Experiment gives B4C (R-3m) a Debye temperature of 1370 K (calorimetric). At the r2SCAN0 level, boron carbide (B4C) (space group Cm, no. 8) shows a Debye temperature of 1583 K.
Experiment gives TaNi3 (P21/m) a = 4.532, b = 5.125, c = 8.632 Å (quoted cell, on the paper's own axes). At the revTPSS level, monoclinic TaNi3 shows a lattice constant a of 4.481 Å, a lattice constant b of 5.054 Å, a cell length c of 8.523 Å and a beta of 100.87 degrees.
According to r2SCAN+rVV10, tetrapotassium hexaniobate (K4Nb6O17) (space group Pna21, no. 33) (remark: without LO-TO splitting) has a highest optical phonon frequency at Γ of 924 1/cm.
According to rev-vdW-DF2, AuCu3-type YbIn3 has an enthalpy of formation of -0.39 eV atom⁻¹.
According to revPBE+D3, Tl2Hg3S4 (space group C2/c, no. 15) has an enthalpy of formation of -0.26 eV atom⁻¹.
As measured, La5Ge3 (P63/mcm) has a = 8.96, c = 6.8 Å (hexagonal). According to revTPSS, La5Ge3 (space group P63/mcm, no. 193) has a lattice constant a of 8.984 Å and a cell length c of 6.794 Å.
Experiment gives BiOI (P4/nmm) a = 3.99, c = 9.14 Å (PbFCl type). At the BEEF-vdW level, tetragonal BiOI (space group P4/nmm) shows a lattice constant a of 4.064 Å and a cell length c of 9.933 Å.
Measurements on NbO2 (I41/a) find a = 13.68, c = 5.97 Å (tetragonal). According to optB88-vdW, alpha-NbO2 (space group I41/a) has a lattice constant a of 13.753 Å and a cell length c of 6.043 Å.
At the rVV10 level, Na2Ti2Sb2O (space group I4/mmm, no. 139) shows an enthalpy of formation of -1.11 eV atom⁻¹.
At the vdW-DF-cx level, CoBr2 (space group P-3m1) shows a G_iso of 10.4 GPa, an effective isotropic Young modulus Y of 27.1 GPa, a polycrystalline Poisson's ratio ν of 0.304, an elastic stiffness coefficient c11 of 55.7 GPa, an elastic stiffness coefficient c12 of 30.9 GPa and an elastic stiffness coefficient c13 of 8.3 GPa.
At the rev-vdW-DF2 level, In(OH)3 (space group R-3) shows a volume per atom of 9.1 Å^3/atom.
Experiment gives NaI (Fm-3m) a zone-centre TO phonon of 116 cm⁻¹ (NaCl type, infrared absorption). At the DFT-r2SCAN level, rock salt sodium iodide shows a long-wavelength transverse optical (TO) phonon frequency of 116 1/cm.
When GdAl2 (Fd-3m) is measured, the C11 is 169.3 GPa (4 K, measured elastic constants) and the C12 is 34.92 GPa (4 K, measured elastic constants). At the vdW-DF2 level, GdAl2 (space group Fd-3m, no. 227) shows a G_iso of 51.1 GPa, an effective isotropic Young modulus Y of 122 GPa, a polycrystalline Poisson's ratio ν of 0.199, an elastic stiffness coefficient c11 of 143 GPa, an elastic stiffness coefficient c12 of 30.3 GPa and an elastic stiffness coefficient c13 of 30.3 GPa.
At the RPBE level, CuAl2-type iron digermanide (remark: in its own antiferromagnetic order) shows a net spin moment of 0.00 μ_B/atom.
Experiment gives NaH3Se2O6 (P21/c) an optical gap of 4.9 eV (single crystal, 298 K, approximate value, optical absorption edge). According to DD-RSH-CAM with spin-orbit coupling, sodium trihydrogen selenite (NaH3Se2O6) (space group P21/c, no. 14) (using the r²SCAN-relaxed structure) has a computed bandgap energy of 8.08 eV.
At the optB88-vdW level, KCu3S2 (space group C2/m, no. 12) shows an enthalpy of formation of -0.55 eV atom⁻¹.